First-principles data

Task: estimate the PBEsol result for intermetallic Hf4Au2AlIn (P4/mmm, No. 123) ((1,1) superlattice).
Answer: atomic volume 18.9 Å3/atom

Task: estimate the SG4 result for calcium magnesium antimonide (CaMg2Sb2) (I4/mmm, No. 139).
Answer: heat of formation -0.53 eV/atom

Task: estimate the rev-vdW-DF2 result for a sheet of NpO2F2.
Answer: heat of formation -3.01 eV/atom

Task: estimate the PBEsol result for CrFeSiGe (P4/nmm) (1 + 1 superlattice).
Answer: near-Fermi-level density of states (DOS, window half-width ≈ 0.4 eV) 0.989 states/eV per atom, spin polarisation of the electronic states near the Fermi level -46.31 %, maximum atom-resolved spin moment 0.989 μB, E_MCA (positive: easy axis, negative: easy plane) 0.005 meV atom⁻¹, magnetocrystalline anisotropy energy density (positive for an easy axis) 0.071 MJ/m³ and orbital moment m_orb of the most strongly magnetic element 0.018 μB

Task: estimate the OFR2 result for Y2ScGaC (P4/mmm) (remark: doubtful: it includes the strain energy of another functional's geometry).
Answer: heat of formation -0.65 eV/atom

Q: What does rMS-RPBEl give for HfTiWAl2Ga (P2/m) (2 + 2 superlattice)?
A: The heat of formation is -0.31 eV/atom.

Q: What does r2SCAN give for intermetallic Au4In4SnBi (P3m1, No. 156) ((2,2) superlattice)?
A: The density ρ is 10.50 g/cc, the average nearest-neighbor distance is 2.833 Å, the length of lattice vector a is 4.481 Å, the length of lattice vector c is 28.65 Å, the mean interatomic distance between tin and its 11 nearest neighbouring atoms is 3.217 Å and the mean interatomic distance between bismuth and its 11 nearest neighbouring atoms is 3.350 Å.

Q: What does r2SCAN give for Ti6AgAu (F4132) (2 + 2 superlattice)?
A: The density ρ is 7.398 g/cc, the average nearest-neighbor distance is 2.627 Å, the length of lattice vector a is 10.21 Å, the mean interatomic distance between gold and its 12 nearest neighbouring atoms is 2.842 Å and the mean interatomic distance between silver and its 12 nearest neighbouring atoms is 2.863 Å.

Task: estimate the CHGNet 0.3.0 (machine-learned potential) result for Hg2SeS (P-4m2, No. 115) ((1,1) superlattice).
Answer: atomic volume 28.7 Å3/atom

Task: estimate the LDA result for rutile-type WO2 (remark: doubtful: it includes the strain energy of another functional's geometry).
Answer: heat of formation -2.29 eV/atom
As measured, WO2 (P21/c) has a formation enthalpy of -589.9 kJ/mol.

Task: estimate the MACE-MPA-0 (machine-learned potential) result for intermetallic Zr3Ta3Al2 (R32, No. 155).
Answer: atomic volume 18.9 Å3/atom

Q: What does WC give for strontium iron oxide (SrFeO2) (Cmcm, No. 63)?
A: The net magnetization is 0.82 Bohr magnetons per atom.

Task: estimate the r2SCAN result for manganese boride (MnB2) (P6/mmm, No. 191) (remark: not the ground state; doubtful).
Answer: heat of formation -0.27 eV/atom
Experimentally, it has a formation enthalpy of -94.14 kJ/mol (298 K).

Task: estimate the LDA result for PtSeS (P3m1, No. 156).
Answer: calculated VBM–CBM gap 0.00 eV

Q: What does LDA give for potassium titanium oxide (KTiO3) (C2/m, No. 12) (remark: doubtful: it includes the strain energy of another functional's geometry)?
A: The heat of formation is -2.62 eV/atom.

Task: estimate the r²SCAN+rVV10 result for β-V2N (P-31m, No. 162).
Answer: atomic volume 10.3 Å3/atom

Task: estimate the PBEsol result for GeS2 (I-42d).
Answer: atomic volume 23.3 Å3/atom
In experiments on it, the volume is 22.88 Å³/atom (diffraction).

Q: What does r2SCAN give for ScSb (P63/mmc)?
A: The near-Fermi-level density of states (DOS, window half-width ≈ 0.4 eV) is 0.198 states/eV per atom.

Task: estimate the PET-OMat-S (machine-learned potential) result for intermetallic CoNiFeCu (Pmn21, No. 31) ((2,2) superlattice).
Answer: G_VRH 67.78 GPa, E_Hill 176.3 GPa, Hill-averaged Poisson ratio 0.300, polycrystalline longitudinal elastic wave velocity vl 5.217 km s⁻¹, vt (polycrystal) 2.787 km s⁻¹ and Debye temperature from elastic wave velocities 413.3 K

Q: What does PBEsol give for intermetallic Ir2PtNi (I-4m2, No. 119)?
A: The atomic volume is 13.4 Å3/atom.

Task: estimate the LDA result for A15 Mo3Si (remark: doubtful: it includes the strain energy of another functional's geometry).
Answer: heat of formation -0.35 eV/atom
In the lab, it shows a formation enthalpy of -27.82 kcal/mol (298 K).

Q: What does PET-OMat-S (machine-learned potential) give for titanium tin sulfide (TiSnS4) (I-4, No. 82) ((1,1) superlattice)?
A: The atomic volume is 28.8 Å3/atom.

Q: What does r²SCAN+rVV10 give for NbSeS (R3m) (1 + 1 superlattice)?
A: The near-Fermi-level density of states (DOS, window half-width ≈ 0.4 eV) is 0.699 states/eV per atom.

Task: estimate the r²SCAN+SOC result for intermetallic Ir2Rh4Al3Ga3 (Pmmm, No. 47) ((2,2) superlattice) (remark: doubtful: it includes the strain energy of another functional's geometry).
Answer: heat of formation -0.86 eV/atom

Task: estimate the HSE06 result for RbHSO3 (P-1, No. 2).
Answer: atomic volume 15.7 Å3/atom

Task: estimate the r2SCAN result for BaSi2 (P6/mmm).
Answer: atomic volume 25.0 Å3/atom
In the lab, it shows a volume of 26.87 Å³/atom (diffraction).

Q: What does HSE06+D3 give for IrSeF (P3m1, No. 156)?
A: The calculated VBM–CBM gap is 2.23 eV.

Task: estimate the MACE-MPA-0 (machine-learned potential) result for lanthanum yttrium gold oxide (LaYAu2O4) (P-3m1, No. 164) ((1,1) superlattice).
Answer: bulk modulus B0 105 GPa

Task: estimate the PBEsol result for C11b Cr2Al (I4/mmm).
Answer: near-Fermi-level density of states (DOS, window half-width ≈ 0.4 eV) 0.771 states/eV per atom, G_VRH 103.3 GPa, C11 363.9 GPa, C12 129.3 GPa, C13 128.0 GPa and C33 303.9 GPa

Task: estimate the vdW-DF2 result for strontium lithium oxide (SrLi2O2) (I41/amd, No. 141).
Answer: electron effective mass 0.44 m_0

Task: estimate the HSE06 result for NaSrZnBi (F-43m).
Answer: hole effective mass (harmonic mean over directions) 0.202 m_0

Q: What does PBEsol+U give for BaSrFeRuO6 (R-3m) (2 + 2 superlattice)?
A: The atomic volume is 12.3 Å3/atom.